Calculated properties

BaTcO3Cl3 (P31c) by r2SCAN+rVV10 → density 3.49 g/cm3, E$_{compound}$ − E$_{competing}$ phases 57 meV/atom, cohesive energy of the solid 4.54 eV/atom
TaSCl (P63mc) by r2SCAN+rVV10 → average volume per atom 19 Å³ per atom
LiTl2AgTe2 (P-4m2) by r2SCAN+rVV10 → theoretical E$_{g}$ (direct) 1.65 eV
SnNiMg$_{2}$ (P6$_{3}$/mmc) by GGA-PBE → heat of formation -0.1 eV/atom
SnSc$_{3}$B$_{5}$ (P-6m2) by GGA-PBE → heat of formation -0.7 eV/atom
NbMn$_{3}$O$_{6}$ (P1) by r2SCAN meta-GGA → site magnetic moment (max.) 4.04 μ_B, saturation magnetization 0.00 T, energy by which FM order is favored over the best competing order -58.7 meV per magnetic atom
Cu$_{2}$CsI$_{3}$ (Cmcm) by r2SCAN meta-GGA → average volume per atom 36 Å³ per atom; vs observed: volume 35.30 Å³/atom (diffraction)
NaPrO2 (I41/amd) by r2SCAN meta-GGA → density 5.13 g/cm3, E$_{compound}$ − E$_{competing}$ phases -89 meV/atom
TlCuMnS₂ (I4̄m2) by r2SCAN meta-GGA → site magnetic moment (max.) 3.92 μ_B, saturation magnetization 0.00 T, energy by which FM order is favored over the best competing order -177 meV per magnetic atom
Mn3Al8O18 (R-3) by r2SCAN meta-GGA → density 4.43 g/cm3, E$_{compound}$ − E$_{competing}$ phases 43 meV/atom, cohesive energy of the solid 5.95 eV/atom
Th$_{2}$N$_{2}$Te (I4/mmm) by r2SCAN+rVV10 → E$_{compound}$ − E$_{competing}$ phases -360 meV/atom
MgCs$_{2}$Ge$_{4}$ (F-43m) by r2SCAN meta-GGA → theoretical VBM–CBM gap 1.5 eV